DFT results

| formula | space group | system | method | remark | result | expt. |
|---|---|---|---|---|---|---|
| Cu$_{2}$Rh | I4/mmm, No. 139 | - | rSCAN | doubtful | highest spin moment of any atom 0.627 Bohr magnetons | - |
| InScO$_{3}$ | R32, No. 155 | - | HSE | - | calculated bandgap 4.47 eV | - |
| SnSi3O8 | C2 | - | SevenNet-0 (machine-learned potential) | - | bulk modulus B$_{0}$ 12 GPa | - |
| lead iodide | - | ultrathin sheet | GGA-PBEsol | - | mean NN distance 3.215 Å; vertical distance between the top and bottom atoms 3.724 Å; lattice parameter along the a axis 4.539 Å; average I-site bond length (3 nearest neighbors) 3.215 Å | - |
| CuPt-ordered InGaSb2 | R3m | -2.4% biaxial strain in the (0001) plane | PET-MAD-S 1.6 (machine-learned potential) | - | lowest ω$_{opt}$(Γ) (< 0 if imaginary) 38.69 1/cm | - |
| Zn2SeTe | Pm | -2.25% biaxial strain in the (001) plane | SCAN | - | electron effective mass m* 0.11 m_e | - |
| FeSrO$_{2}$ | P4/mmm, No. 123 | (001) in-plane biaxial strain of +0.8% | GGA-PBEsol | - | DOS within ~0.2 eV of E$_{F}$ 0.463 states/eV per atom; mean Fermi velocity ⟨v$_{F}$⟩ 3.493 10⁵ m/s; spin polarization P close to the Fermi level -64.92 %; highest spin moment of any atom 2.625 Bohr magnetons; strain energy per atom 1.585 meV atom⁻¹; average in-plane stress (tensile positive) 2.152 GPa | unstrained FeSrO2 (P4/mmm): ordered moment = 3.6 μB (for Fe, 10 K, neutron powder diffraction) |
| NiPt$_{8}$Fe$_{7}$ | Cmmm, No. 65 | pressure: 4 GPa | GGA-PBEsol | - | distance from Pt to its farthest first-shell neighbor 2.680 Å; ΔV/V -1.640 % | - |